| Crystal | Space group | System | Functional | Volume per atom [Å³/atom] | experimental value |
|---|---|---|---|---|---|
| Sn₅S₂SeTe₂ | I4mm | - | MACE-MPA-0 (machine-learned potential) | 29 | - |
| Ru₂GaP | P2₁ | under uniaxial strain of -1% in the [001] direction | MACE-MPA-0 (machine-learned potential) | 14 | - |
| D023 HfAl₃ | I4/mmm | under uniaxial strain of +2% in the [001] direction | PET-OMat-S (machine-learned potential) | 17 | - |
| Li₂AuSn | F4̄3m | 1.5 GPa | SCAN | 16 | Li2AuSn (F-43m) at ambient pressure: volume = 16.68 Å³/atom (diffraction) |
| Ag₄VO₄ | I4̄ | ε_biax = -0.5% in the (100) plane | PBE | 15 | - |
| MoVSe₄ | Pc | - | PBEsol | 20 | - |
| BaAlPO₃F₂ | P6̄2c | - | PBEsol | 14 | - |
| Cu₃Al | Pmmn | ε_biax = +0.5% in the (010) plane | EAM (force field) | 13 | - |
| LaMnSi2 | Cmcm | +1.2% biaxial strain in the (100) plane | SevenNet-l3i5 (machine-learned potential) | 19 | unstrained LaMnSi2 (Cmcm): volume = 18.86 Å³/atom (293 K, diffraction) |
| Pb2NbRuO6 | P4/mmm | -2.25% biaxial strain in the (001) plane | MACE-MPA-0 (machine-learned potential) | 13 | - |
| HfWO5 | Cc | - | PBE | 13 | - |
| IrCo2Al | Immm | - | PBEsol | 12 | - |